ordered Hg0.5Zn0.5S (space group P3m1); MACE-MPA-0+D3(BJ) (machine-learned potential); mean atomic volume 22.5 Å³ per atom
Ta2MoC3 (space group C2/m), uniaxial strain ε = -1.5% along [001]; DFT (r2SCAN); mean atomic volume 10.8 Å³ per atom
Ge2BiSbS5 (space group R3m); rev-vdW-DF2; mean atomic volume 23.4 Å³ per atom
ordered K0.5Li0.5Te (space group P6_3/mmc); PBE+D3(BJ); mean atomic volume 33.4 Å³ per atom
HfZr2TiO8 (space group Cmm2), +1.6% biaxial strain parallel to (001); DFT-PBEsol; mean atomic volume 12.3 Å³ per atom
Ta (tantalum) (space group Im-3m); optB86b-vdW; mean atomic volume 18.0 Å³ per atom; vs measured: volume 18.01 Å³/atom (diffraction)
Fe4CoNi3 (space group P4mm); MEAM (force field); mean atomic volume 11.4 Å³ per atom
VO2 (space group Fm-3m); DFT-PBEsol; mean atomic volume 8.7 Å³ per atom; vs measured: VO2 (P21/c): volume 9.79 Å³/atom (diffraction)
GdCo2Ge2 (space group I4/mmm); PET-OMat-S (machine-learned potential); mean atomic volume 16.2 Å³ per atom
KTiOSe (space group Pmm2); DFT-PBEsol; mean atomic volume 23.1 Å³ per atom
Pd2InSb (space group Pmma), +2% biaxial strain parallel to (010); CHGNet 0.3.0 (machine-learned potential); mean atomic volume 20.8 Å³ per atom
SbB3N4 (space group Imm2); r2SCAN+D3(BJ); mean atomic volume 13.1 Å³ per atom